formula & symmetry & case & functional & remark & result & experiment \\
\hline
CdZn$_3$Se$_2$STe & Pmm2 & - & DFT (r2SCAN) & - & average nearest-neighbor distance around Zn (CN = 4) 2.499 angstrom & - \\
Tl$_4$K$_3$CsO$_4$ & P1 & - & DFT-PBEsol & - & heat of formation -0.97 eV per atom & - \\
NbTaNa$_2$O$_6$ & P4/m & - & DFT (r2SCAN) & - & calculated electronic band gap 2.43 eV & - \\
Cu$_6$PtCo & P4/mmm & neutral antisite Cu on the Pt sublattice (Cu$_{Pt}$), 32-atom cell & DFT-PBE & - & net μ$_{spin}$ per cell 5.431 μ_B; largest on-site spin moment 1.531 μ_B & - \\
VTa2NbO8 & Cmm2 & neutral O vacancy (site 2 of 4), 24-atom cell & DFT-PBE & - & electronic DOS in a window of about ±0.4 eV centered on the Fermi energy 0.434 states/eV per atom; spin polarization around the Fermi energy 35.59 %; net μ$_{spin}$ per cell 5.927 μ_B; largest on-site spin moment 2.212 μ_B & - \\
MgGeO$_3$ & C2/m & neutral O vacancy (V$_{O}$) (next to 1 Ge and 2 Mg), 30-atom cell, from the pure elements & DFT (LDA) & doubtful: it includes the strain energy of another functional's geometry & formation enthalpy 4.06 eV & - \\
AgNaCl$_2$ & P3m1 & Ag-site Mn (Mn$_{Ag}$) (site 2 of 3), 1 in 9 & DFT-PBEsol & doubtful: the moment doesn't fit the electron count, so bands are partly filled on this k-mesh & net μ$_{spin}$ per cell 4.444 μ_B; largest on-site spin moment 4.312 μ_B & - \\
WNbSe$_3$Te & P3m1 & - & DFT (LDA) & doubtful & electronic DOS in a window of about ±0.4 eV centered on the Fermi energy 0.446 states/eV per atom & - \\
ZnLi & Fd-3m & (0 0 1) face, 7.4 Å film & rSCAN & doubtful: it includes the strain energy of another functional's geometry & surface energy per unit area 0.89 J/m² & - \\
NbVO$_4$ & Imm2 & (1 0 0) face, 6.0 Å film & r²SCAN+rVV10 & doubtful: it includes the strain energy of another functional's geometry & surface energy per unit area 0.59 J/m² & - \\
C15 Bi$_2$K & - & - & DFT (LDA) & doubtful: the k-mesh, or the interpolation on it, may be too coarse & electronic DOS in a window of about ±0.4 eV centered on the Fermi energy 0.267 states/eV per atom & - \\
GaInP$_2$ & P3m1 & (11-20) face, 6.0 Å film & PET-OMat-S (machine-learned potential) & - & surface energy per unit area 0.57 J/m² & - \\
IrS2 & Pa-3 & - & optB88-vdW & - & electronic DOS in a window of about ±0.4 eV centered on the Fermi energy 0.712 states/eV per atom & - \\
Ga$_2$In$_2$Se$_3$Te & P3m1 & neutral Te vacancy (V$_{Te}$), 32-atom cell & PBE+D3(BJ) & - & average outward movement of the atoms coordinating the defect site -0.353 angstrom; maximum change in position of a host atom 0.372 angstrom & - \\
CdS & - & (11-20) thin film, about 8 Å thick, with Te for the outermost S & HSE03 & - & ionization potential (IP) 6.13 eV & - \\
rhombohedral LaGaO3 & R-3c & - & DFT (LDA) & - & calculated electronic band gap 3.23 eV & LaGaO3 (orthorhombic perovskite, Pnma): band gap = 4.4 eV \\
L12 MgAg$_3$ & Pm-3m & (1 1 1) face, 9.6 Å film & PBE+D3(BJ) & doubtful: the k-mesh, or the interpolation on it, may be too coarse & electronic DOS in a window of about ±0.2 eV centered on the Fermi energy 0.342 states/eV per atom & - \\
β-GaCo & - & Ga-site Cu (Cu$_{Ga}$), 1 in 16 & DFT-PBE & - & unit-cell parameter a 2.878 angstrom; mean dopant–neighbour distance over the 8 closest atoms 2.524 angstrom; change in average atomic volume -0.452 % & - \\
C15 ScIr2 & Fd-3m & neutral Ir-on-Sc antisite, 24-atom cell & DFT-PBEsol & - & electronic DOS in a window of about ±0.4 eV centered on the Fermi energy 0.869 states/eV per atom & - \\
o-HfO$_2$ & Pca2$_1$ & - & HSE06@PBE & - & calculated electronic band gap 6.30 eV & HfO2 (P21/c): band gap = 5.9 eV \\
NiCo$_4$Si$_{10}$ & C2/m & neutral Si vacancy (V$_{Si}$) (site 3 of 5), 45-atom cell, from the pure elements & MACE-MPA-0 (machine-learned potential) & - & formation enthalpy 1.77 eV & - \\
Zn$_2$HgMgO$_4$ & P3m1 & (11-20) face, 6.7 Å film & WC & - & electron affinity 4.25 eV & - \\
HP3-SiS$_2$ & - & (1 1 0) face, 12.0 Å film & HSE06@PBE & - & ionization potential (IP) 7.53 eV & - \\
LiZrNbCu & Pmm2 & neutral Nb-on-Li antisite (next to 2 Cu, 2 Li, 6 Nb and 1 Zr), 32-atom cell & DFT (r2SCAN) & - & electronic DOS in a window of about ±0.4 eV centered on the Fermi energy 0.791 states/eV per atom & - \\
Pb$_2$SeTe & R-3m & - & DFT-PBE & - & unit-cell parameter a 4.516 angstrom; lattice parameter c 22.13 angstrom; volumetric mass density 7.915 g/cm^3; average nearest-neighbor distance ⟨d$_{NN}$⟩ 3.161 angstrom; minimum nearest-neighbour distance 3.126 angstrom & - \\
B$_2$NP & R3m & (11-20) face, 5.8 Å film & rSCAN & - & electron affinity 4.16 eV & - \\
GaInAs$_2$ & P3m1 & neutral In vacancy (V$_{In}$) (site 1 of 3), 48-atom cell & DFT-PBE & - & calculated highest occupied to lowest unoccupied eigenvalue gap 0.000 eV & - \\
rutile VO$_2$ & - & (0 0 1) face, 7.1 Å film & WC & - & electron work function 4.82 eV & VO2 (P21/c): work function = 4.81 eV \\
TaVC$_2$ & R-3m & (10-10) face, 4.4 Å film & DFT (LDA) & - & electron work function 3.99 eV & - \\
Al$_4$Se$_3$S & P3m1 & neutral Al vacancy (V$_{Al}$) (site 2 of 4), 32-atom cell, from the pure elements & r²SCAN+rVV10 & doubtful: it includes the strain energy of another functional's geometry & formation enthalpy 2.92 eV & - \\
MoSeTe & P-3m1 & sheet, 1 layer & rev-vdW-DF2 & doubtful & ionization potential (IP) 4.96 eV & - \\
Zn$_2$Cd$_4$TeS$_5$ & C2 & - & DFT-PBEsol & - & heat of formation -0.62 eV per atom & - \\